compound & symmetry & system & functional & remark & calculated band gap [eV] & measured \\
\hline
Tl4Ag4S6TeSe & P1 & - & DFT-HSE06 & - & 0.29 & - \\
RhK2CsO2 & I4/mmm & ε_biax = +1% in the (001) plane & DFT-HSE06 & - & 2.69 & - \\
C3HClTe3 & P21/c & - & rVV10 & - & 0.86 & - \\
IrNb4Ti5 & P4/mmm & at the lattice parameters of Ti5Mo4Ir & DFT-HSE06 & - & 0.00 & - \\
VYO3 & Pm-3m & - & DFT-PBEsol & - & 0.00 & VYO3 (Pnma): optical gap 1.6 eV (at a low temperature, by spectroscopic ellipsometry, on a single crystal) \\
Pt2TiSSe5 & P3m1 & under biaxial strain of +3% in the (0001) plane, other dimensions fixed & HSE06+D3(BJ) & doubtful & 0.32 & - \\
PdSnS4 & P2/m & - & rev-vdW-DF2 & - & 0.00 & - \\
GaB3N2P2 & - & sheet, -1% uniaxial strain in its plane, at right angles to a shortest lattice vector & GFN1-xTB (tight binding) & - & 1.42 & - \\
TiBr2Cl & Amm2 & ε_biax = -1% in the (100) plane & PBEsol+DMFT & - & 0.00 & - \\
Ga5InB2P8 & R3m & ε = +1.6% along [0001], all other strain components zero & DFT-HSE06 & - & 0.82 & - \\
ScCo2Sn & Fm-3m & - & HSE12s & - & 0.00 & - \\
Bi2AuNi9 & P4/mmm & at the lattice parameters of Ni9AuSn2 & DFT-r2SCAN & - & 0.00 & - \\
dibarium trisilicate & P2_1 & - & DFT-PBEsol & - & 4.60 & - \\
Mo3S5Se & P3m1 & - & HSE06+D3(BJ) & - & 1.10 & - \\
Cd4Se2STe & I-42m & - & DFT-PBEsol & - & 0.55 & - \\
L21 AlCu2Ti & - & - & GAM & - & 0.00 & - \\